At the DFT-HSE06 level, Ta3Mn3Ir3Al2Tl (space group Imm2) (-2.25% biaxial strain in the (001) plane) shows a computed lowest direct band-gap energy E_dir of 1.435 eV, an E_strain of 19.64 meV/atom and a ⟨σ_∥⟩ (tension positive) of -9.685 GPa.
At the DFT-r2SCAN level, tetragonal AgZnAsO4 (space group No. 82) (under biaxial strain of +1.5% in the (001) plane, other dimensions fixed) (remark: doubtful: two programs disagree under PBEsol) shows a computed bandgap of 1.56 eV.
According to PET-OMat-S (machine-learned potential), hexagonal PrAuSi (space group No. 186) (remark: doubtful) has a cell volume per atom of 22.8 Å³/atom.
In the lab, LiO (P63/mmc) shows a highest zone-centre phonon of 790 cm⁻¹ (powder, Raman). At the DFT-PBEsol level, hexagonal dilithium peroxide (LiO) (space group No. 187) (remark: without LO-TO splitting) shows a top zone-centre optical mode of 839 cm⁻¹.
At the DFT-r2SCAN level, tetragonal Y2AgAl7 (space group No. 115) shows a density of electronic states g(E) within roughly 0.2 eV on either side of the Fermi level of 0.331 states/eV per atom.
At the DFT-r2SCAN level, rhombohedral In3AlAs4 (space group No. 160) (+2.4% strain applied along the [11-20] axis) shows an E_strain of 3.961 meV/atom and a uniaxial stress (tension positive) of 1.938 GPa.
According to PET-OMAD-S (machine-learned potential), LuIn6GaN8 (space group P3m1) has a C44 of 44.66 GPa, a VRH Poisson's ratio of 0.331, a v_L (polycrystal) of 5.311 km/s, a shear sound speed (polycrystalline) of 2.667 km/s and an elastic Debye temperature θ_D of 360.4 K.
At the PET-OMAD-S (machine-learned potential) level, RbAgTl2BrCl3 (space group Pm) (remark: without LO-TO splitting) shows a top zone-centre optical mode of 204 cm⁻¹.
According to DFT-HSE06, tetragonal Ca2IrGaN (space group No. 123) has a cell volume per atom of 19.1 Å³/atom.
At the DFT-PBEsol level, orthorhombic HfNb2Mo3 (space group No. 65) shows a computed bandgap of 0.00 eV.
At the DFT-PBEsol level, orthorhombic GeTi3C3Sn (space group No. 38) shows a lowest q = 0 optical phonon frequency ν_opt (minus sign if imaginary) of 49.76 cm⁻¹.
According to DFT-r2SCAN, orthorhombic SrYAgSeTe2 (space group No. 63) has a cell volume per atom of 29.1 Å³/atom.
According to evGW0@PBEsol, rhombohedral CdGaAsS (space group No. 160) has a computed lowest direct band-gap energy E_dir of 1.414 eV.
According to DFT-HSE06, VPbO2 (space group R-3m) (+2% uniaxial strain along [11-20], other dimensions held) has a largest local spin magnetic moment μ_spin of 1.681 μ_B.
At the PET-OMat-S (machine-learned potential) level, monoclinic PbZn3Se2Te2 (space group No. 6) shows a Hill-averaged shear modulus G_H of 9.54 GPa, a Hill Young's modulus E_H of 25.96 GPa, a VRH Poisson's ratio of 0.360, a v_L (polycrystal) of 2.763 km/s, a shear sound speed (polycrystalline) of 1.291 km/s and an elastic Debye temperature θ_D of 139.9 K.
At the rev-vdW-DF2 level, trigonal InSi2HS (space group No. 156) shows a lowest q = 0 optical phonon frequency ν_opt (minus sign if imaginary) of 68.37 cm⁻¹.